First-principles data

With r2SCAN+DMFT at 600 K with a fixed double counting, we obtain for cubic Mn3Si in Pm-3n a T_vis of a 10 nm metal film from DMFT of 23 %, a paramagnetic gap from the DMFT optics calculation of 0.0 eV, a ∫σ_DMFT(ω)dω/∫σ_band(ω)dω for ħω below 0.5 eV of 72 %, an optical absorption coefficient α at λ = 5000 nm (DMFT) of 32.6 per μm, a reflectance at a wavelength of 5000 nm from dynamical mean-field theory of 86 % and a solar absorptance α_s of a planar surface (DMFT) of 36.9 %. As measured, Mn3Si (Fm-3m) has a band gap of 0 eV (a metal, no gap).
With r2SCAN+DMFT at 600 K with a fixed double counting, we obtain for orthorhombic AlFeTb in Amm2 (remark: 4f levels left out) a T_vis of a 10 nm metal film from DMFT of 21 %, a paramagnetic gap from the DMFT optics calculation of 0.0 eV, a ∫σ_DMFT(ω)dω/∫σ_band(ω)dω for ħω below 0.5 eV of 96 %, an optical absorption coefficient α at λ = 5000 nm (DMFT) of 25.6 per μm, a reflectance at a wavelength of 5000 nm from dynamical mean-field theory of 82 % and a solar absorptance α_s of a planar surface (DMFT) of 38 %.
With r2SCAN+DMFT at 600 K with a fixed double counting, we obtain for rhombohedral Fe15Mn2Sm2 in R-3m (remark: 4f levels left out) a T_vis of a 10 nm metal film from DMFT of 20 %, a paramagnetic gap from the DMFT optics calculation of 0.0 eV, a ∫σ_DMFT(ω)dω/∫σ_band(ω)dω for ħω below 0.5 eV of 80 %, an optical absorption coefficient α at λ = 5000 nm (DMFT) of 30.9 per μm, a reflectance at a wavelength of 5000 nm from dynamical mean-field theory of 85 % and a solar absorptance α_s of a planar surface (DMFT) of 32 %.
Calculations on hexagonal Fe4ErB in P6/mmm with r2SCAN+DMFT at 600 K with a fixed double counting (remark: 4f levels left out) yield a T_vis of a 10 nm metal film from DMFT of 22 %, a paramagnetic gap from the DMFT optics calculation of 0.0 eV, a ∫σ_DMFT(ω)dω/∫σ_band(ω)dω for ħω below 0.5 eV of 86 %, an optical absorption coefficient α at λ = 5000 nm (DMFT) of 29.4 per μm, a reflectance at a wavelength of 5000 nm from dynamical mean-field theory of 84 % and a solar absorptance α_s of a planar surface (DMFT) of 36 %.
Calculations on PrFe4B4 in P42/n with r2SCAN+DMFT at 600 K with a fixed double counting (remark: 4f levels left out) yield a T_vis of a 10 nm metal film from DMFT of 25 %, a paramagnetic gap from the DMFT optics calculation of 0.0 eV, a ∫σ_DMFT(ω)dω/∫σ_band(ω)dω for ħω below 0.5 eV of 102 %, an optical absorption coefficient α at λ = 5000 nm (DMFT) of 13.7 per μm, a reflectance at a wavelength of 5000 nm from dynamical mean-field theory of 70 % and a solar absorptance α_s of a planar surface (DMFT) of 45.6 %.